Computed values

NiCoFe in P3m1, no. 156 (uniaxially strained by +3% along [0001], zero transverse strain) was studied in DFT-PBE, where its magnetization M equals 1.60 μB per atom. In the lab, unstrained Fe0.333Co0.333Ni0.333 (alloy, Fm-3m) shows a saturation moment per atom of 1.702 μB (5 K, SQUID magnetometry). TaNbGe4 in P2 was studied in DFT-PBEsol, where its near-Fermi-level density of states (DOS, window half-width ≈ 0.4 eV) equals 0.331 states/eV per atom. Si<sub>3</sub>GeO<sub>8</sub> in C2, no. 5 was studied in optB88-vdW, where its electron effective mass equals 0.67 mₑ. SrCd2Sb2 in P-3m1 (on the lattice of BaCd2Sb2) was studied in PBE+D3(BJ) (remark: doubtful), where its near-Fermi-level density of states (DOS, window half-width ≈ 0.2 eV) equals 0.027 states/eV per atom.